foordite (tin niobate)
functional: rVV10
calculated E_g (direct): 2.00 eV

platinum monosulfide (P4_2/mmc), geometry: r2SCAN
functional: evGW0
calculated E_g (direct): 1.60 eV
experiment: optical gap = 0.8 eV (tetragonal, B17, polycrystal)

β-gallium(II) sulfide
functional: vdW-DF-cx
calculated E_g (direct): 1.70 eV
experiment: smallest direct gap = 3.05 eV

rock salt lead(II) telluride, at the r2SCAN+rVV10 geometry
functional: hybrid DFT (HSE06)
calculated E_g (direct): 1.15 eV
experiment: smallest direct gap = 0.32 eV (rocksalt, 300 K)

KSb5S8 (Pc)
functional: HSE06+D3
calculated E_g (direct): 2.10 eV
experiment: optical gap = 1.82 eV (crystalline)

α-KLuW
functional: HSE06+D3
calculated E_g (direct): 5.17 eV

K2Sn2S5 (C2/c)
functional: hybrid DFT (HSE06)
calculated E_g (direct): 2.65 eV

ZrSeS (P3m1)
functional: hybrid DFT (HSE06)
calculated E_g (direct): 2.08 eV